Calculated properties

crystal  symmetry  case  experiment  method  remark  result
Hf3V2Se8Te2  P3m1  -  -  PBE+D3(BJ)  -  lattice constant a 3.627 Å; lattice parameter c 30.06 Å; density 7.393 g/cm^3; nearest-neighbor distance averaged over all atoms 2.628 Å
Ga3PO7  R3m  (0001)-plane biaxial strain: +2%  -  PET-OMAD-S (machine-learned potential)  -  total energy per atom referenced to zero strain 6.280 meV per atom; half-trace of the in-plane stress tensor (compression negative) 4.436 GPa
Bi2OS2  -  sheet  -  HSE06@PBE  -  calculated band gap 1.30 eV
InAl3AsSb3  Cm  -  -  WC  -  calculated band gap 0.28 eV
KNaTa2O6  P4/mmm  -2.4% biaxial strain in the (110) plane  -  PBE  -  lattice constant a 3.991 Å; lattice parameter c 7.814 Å; density 6.943 g/cm^3; nearest-neighbor distance averaged over all atoms 2.129 Å; shortest O–neighbor distance in the first coordination shell 1.936 Å; distance from oxygen to the furthest atom in its first coordination sphere 1.996 Å
InAlGa2S6  Cm  -  -  PBEsol  -  average electron effective mass 0.17 m_0
Fe2CoNi  P4/mmm  -  -  PBE  -  mean atomic volume 11.5 Å³ per atom
VNbO4  Pc  (001)-plane biaxial strain: -0.8%  -  PBEsol  -  distance from niobium to the furthest atom in its first coordination sphere 2.062 Å; εzz (z normal to the (001) plane) 0.746 %
Ti3PtSi4  P2_1/m  -  -  PBE  -  shortest Ti–neighbor distance in the first coordination shell 2.504 Å; distance from titanium to the furthest atom in its first coordination sphere 2.885 Å
La2PN  P4/mmm  -  -  HSE06  -  calculated band gap 0.19 eV
TaSbO5  P2/m  -  -  PBEsol  -  calculated minimum direct band gap 1.514 eV
Cu2InAlO4  C2/m  uniaxial strain ε = +1% along [100]  -  PBEsol  -  lattice constant a 11.62 Å; lattice parameter b 3.038 Å; lattice parameter c 5.397 Å; density 5.875 g/cm^3; nearest-neighbor distance averaged over all atoms 1.893 Å; shortest Al–neighbor distance in the first coordination shell 1.915 Å
omega-titanium  -  -  -  spline MEAM (force field)  without LO-TO splitting  top zone-centre optical mode 212 cm-1
Nb6WC2P5  P3m1  -  -  PET-OMAD-S (machine-learned potential)  -  single-crystal elastic constant C44 152.6 GPa
CaMnO2  C2/m  (001)-plane biaxial strain: -1.6%  -  rigid-ion Morse (force field)  -  mean atomic volume 12.1 Å³ per atom
Mn2PBr  Cm  -  -  PBE  -  density 4.590 g/cm^3; nearest-neighbor distance averaged over all atoms 2.399 Å; lattice constant a 6.803 Å; lattice parameter b 3.629 Å; lattice parameter c 6.492 Å; cell angle beta (conventional cell) 94.72 degrees
Ni3GeSi2  Pm  +1% uniaxial strain along [001]  -  r2SCAN  -  N(E) within ~0.4 eV of EF 0.292 states/eV per atom
CaCd2As2  P-3m1  -1% biaxial strain in the (0001) plane  -  PBE  doubtful: the gap is so narrow that the bands may be inverted  average electron effective mass 0.03 m_0
CoMo  Pm-3m  -  -  r2SCAN  -  total magnetic moment per atom 1.21 μ_B/atom
PtPd2NiSi4  Pm  +1.12% shear strain between [001] and [010]  -  PBEsol  -  nearest-neighbor distance averaged over all atoms 2.373 Å; shortest Si–neighbor distance in the first coordination shell 2.342 Å; distance from silicon to the furthest atom in its first coordination sphere 2.803 Å
LaZnTl  P6_3/mmc  -  -  r²SCAN+D3(BJ)-ATM  -  mean atomic volume 25.8 Å³ per atom
ilmenite NaSbO3  R-3  -0.5% biaxial strain in the (0001) plane  -  r2SCAN  -  total energy per atom referenced to zero strain 0.700 meV per atom; half-trace of the in-plane stress tensor (compression negative) -1.591 GPa
Ga4In3Sb7  R3m  -  -  r²SCAN+D3(BJ)-ATM  -  calculated band gap 0.00 eV
bismuth monotelluride (BiTe)  P-3m1  (0001)-plane biaxial strain: -0.5%  unstrained BiTe (P-3m1): volume = 33.94 Å³/atom (diffraction)  PBE+D3(BJ)  -  mean atomic volume 33.3 Å³ per atom